DFT results

optB86b-vdW run on IrCuAl2 (Cmme), neutral Cu-on-Ir antisite, 32-atom cell finished: density of states within about 0.4 eV of the Fermi level = 0.194 states/eV per atom
GGA-PBEsol run on L12 TiPt3 (Pm-3m), (111) surface, 13.5 Å film finished: density of states within about 0.2 eV of the Fermi level = 0.400 states/eV per atom
GGA-PBEsol run on In4Au (Ccce) finished: formation energy = -0.1 eV per atom
r2SCAN+D3(BJ)-ATM+SOC run on molybdenum(110), 4.5 Å slab finished: work function = 4.4 eV [measured: work function 4.95 eV ((110) face)]